## GeSi5N8 [Pm], +3% biaxial strain in the (010) plane
GLLB-SC results
computed min. direct gap: 5.518 eV

## BaGeCO [P3m1]
GGA-PBEsol results
computed min. direct gap: 1.103 eV

## CdCaF4 [P4/mmm]
HSE results
computed min. direct gap: 6.382 eV

## anatase TiO2 [I4_1/amd], under biaxial strain of +2.4% in the (001) plane
GW (G₀W₀@PBE) results
computed min. direct gap: 3.697 eV
experiment: unstrained TiO2 (anatase, I41/amd): smallest direct gap 3.98 eV (experiment quoted from earlier work)

## Al2PAs [R3m], +1% biaxial strain in the (0001) plane, other dimensions held
HSE06@PBE results
computed min. direct gap: 2.877 eV

## cubic CdTe, uniaxially strained by -1% along [111]
GW (G₀W₀@PBE) results
computed min. direct gap: 1.427 eV
experiment: unstrained CdTe (zinc blende, F-43m): band gap 1.5 eV

## SnSe2, 2D form
HSE results
computed min. direct gap: 1.833 eV

## Si2GeO6 [C222]
HSE06@PBE results
computed min. direct gap: 6.621 eV

## ZnSiN2 [R3m]
HSE06@PBE results
computed min. direct gap: 2.055 eV

## ZnCd2S2Se [P3m1]
PBE0@PBE results
computed min. direct gap: 2.188 eV

## Al2S3 [Cc], under biaxial strain of -1.5% in the (001) plane
PBE0@PBE results
computed min. direct gap: 4.717 eV
experiment: unstrained Al2S3 (P61): band gap 4.1 eV

## NbTaO5 [Pmc2_1], under biaxial strain of -2.25% in the (001) plane
PBE0@PBE results
computed min. direct gap: 5.416 eV

## MoW3Se6Te2 [Pm], under biaxial strain of -2.4% in the (001) plane
GGA-PBE results
computed min. direct gap: 0.823 eV

## Y2O3 [R-3c], pressure: 2 GPa
GGA-PBE results
computed min. direct gap: 4.716 eV
experiment: Y2O3 (Ia-3) at ambient pressure: band gap 5.8 eV

## SnSi5C6 [P3m1], uniaxially strained by +0.8% along [0001]
PBE0@PBE results
computed min. direct gap: 4.025 eV

## MgAl2HfO6 [R32]
HSEsol results
computed min. direct gap: 5.359 eV

## low quartz (SiO2)
r²SCAN results
computed min. direct gap: 6.612 eV
experiment: SiO2 (P42/mnm): optical gap 8.75 eV (single crystal, 290 K, optical absorption threshold)

## ZnCdTe2 [R3m], [1-100], [11-20] shear strain component = +1.12%
HSE06@PBE results
computed min. direct gap: 1.507 eV

## HfSnSSe3, sheet, +3% biaxial strain in its plane
LDA (VWN) results
remark: doubtful: the gap is so narrow that the bands may be crossed or inverted
computed min. direct gap: 0.480 eV

## AlScO3 [R-3c], pressure: 15 GPa
PBEsol0 results
computed min. direct gap: 6.649 eV

## Cd2ZnSe3 [I-4m2]
PBE+D3 results
computed min. direct gap: 0.599 eV
experiment: Cd2ZnSe3 (alloy, P63mc): band gap 1.99 eV (295 K, photoluminescence)

## MgSrF4 [R-3m]
GW (G₀W₀@PBEsol) results
computed min. direct gap: 9.936 eV

## Al5GaP5N [Cm]
GGA-PBE results
computed min. direct gap: 0.839 eV

## PbHfSrBaO6 [F-43m]
HSE06@PBE results
computed min. direct gap: 3.767 eV